Computed values

ordered Ga1.5Al0.5O3 (No. 146), +2% (0001) biaxial strain, out-of-plane dimension fixed by PBE0@PBE => calculated minimum direct band gap 4.957 eV [lab value: Ga1.5Al0.5O3 (alloy, monoclinic beta, C2/m): band gap 5.15 eV (film, XPS energy loss onset)]
ordered SnS1.25Se0.75 (No. 156), +3% (0001) biaxial strain by HSE03 => calculated minimum direct band gap 1.231 eV [lab value: unstrained SnS1.25Se0.75 (alloy, P-3m1): optical gap 1.71 eV (300 K, piezoreflectance)]
SiGe2N4 (P21/m) by PBEsol => calculated minimum direct band gap 2.935 eV
orthorhombic sodium chromate by LDA (remark: doubtful) => calculated minimum direct band gap 2.788 eV
Mg2TiSiO6 (No. 146), +2.4% strain along the [11-20] axis, no transverse cell relaxation by PBEsol => calculated minimum direct band gap 3.430 eV
MgZn5O6 (No. 156) by HSE06@PBE => calculated minimum direct band gap 2.808 eV
Li4AuCuSb2 (No. 160), +1% (0001) biaxial strain by mBJ => calculated minimum direct band gap 0.304 eV
InGa5P2As4 (No. 6) by PBE0 => calculated minimum direct band gap 2.107 eV
trirutile magnesium antimonate by HSEsol => calculated minimum direct band gap 2.894 eV [lab value: band gap 4.05 eV (powder, UV-vis diffuse reflectance)]
Sc3BN4 (Cmc21) by r2SCAN0 => calculated minimum direct band gap 3.400 eV
PbSc2TiO6 (R32) by HSE06 => calculated minimum direct band gap 3.009 eV
cubic CaZrO3 (Pm-3m), on the lattice of SrZrO3 by GW (G0W0@PBE) => calculated minimum direct band gap 5.186 eV